Calculations on rhombohedral Al5 As4 In2 Sb3 in R3m, No. 160 with HSE12 yield a calculated band-gap energy of 0.60 eV.
Calculations on half-Heusler MgAuSn in F-43m, No. 216 with MS2 yield a density of states within about 0.2 eV of the Fermi energy of 0.340 states/eV per atom and a ⟨vF⟩ of 10.23 10⁵ m/s.
Calculations on tetragonal Nb1 O8 Y1 Zr2 in I-4, No. 82 with DFT-r2SCAN (remark: doubtful) yield an orientationally averaged effective hole mass (harmonic average) of 1.911 m_e.
Calculations on rhombohedral Ag1 O1 S1 Y1 in R-3m, No. 166 with DFT (LDA) (remark: without LO-TO splitting) yield a highest optical phonon frequency at Γ of 489 cm-1.
Calculations on rhombohedral S2 Sb2 Se1 in R-3m, No. 166 (under biaxial strain of -1.5% in the (0001) plane) with HSE06+D3 yield a calculated band-gap energy of 1.03 eV. Measurements on S2 Sb2 Se1 (alloy, Pnma) find a band gap of 1.42 eV (film, optical transmission).
Calculations on NiNbAl2 in P4/mmm with DFT-r2SCAN yield a basal-plane ρλ of 12.00 10⁻¹⁶ Ω m² and a c-axis resistivity–mean free path product of 10.57 10⁻¹⁶ Ω m².
With DFT-r2SCAN, we obtain for tetragonal Se3 Te1 Zr4 in I4mm, No. 107 an average volume per atom of 23.0 Å³ per atom.
With DFT-PBEsol, we obtain for orthorhombic Br1 Cs1 F2 in Pnnm, No. 58 (under biaxial strain of +1.5% in the (010) plane) a lowest optical-branch frequency at the BZ center (negative for an imaginary mode) of 25.89 cm-1, an orientationally averaged electronic relative permittivity εr,∞ of 2.354 and an orientationally averaged refractive index in the long-wavelength limit of 1.534.